DFT results

compound  space group  system  method  volume per atom [Å³/atom]  experimental value
rhombohedral Mn7MoO12  R3m  -  r2SCAN  11.3  -
ZrNbCo2H6  Amm2  -  r2SCAN  7.5  -
monoclinic RbSiB  C2/m  -  PBEsol  22.4  -
tetragonal YB4  P4/mbm  -  r2SCAN  10.1  volume 10.16 Å³/atom (diffraction)
triclinic AuTeBr7  P-1  -  r²SCAN+rVV10  32.8  -
tetragonal Sr4HgCdPb2  P4/mmm  -  r2SCAN  33.4  -
tetragonal Y2ZnSb4  I-4m2  spin-paired calculation  r2SCAN  26.6  -
rhombohedral IrO(OH)  R3m  -  r2SCAN  9.5  -
GeTaS3  P21/m  -  r²SCAN+rVV10  20.4  -
orthorhombic La4Ni3O9  Immm  -  r²SCAN+U  13.0  -
triclinic Li4Fe3O8  P1  -  r²SCAN+U  9.0  -
PbI2  Cmmm  -  PBE  47.5  PbI2 (R-3m): volume 41.84 Å³/atom (diffraction)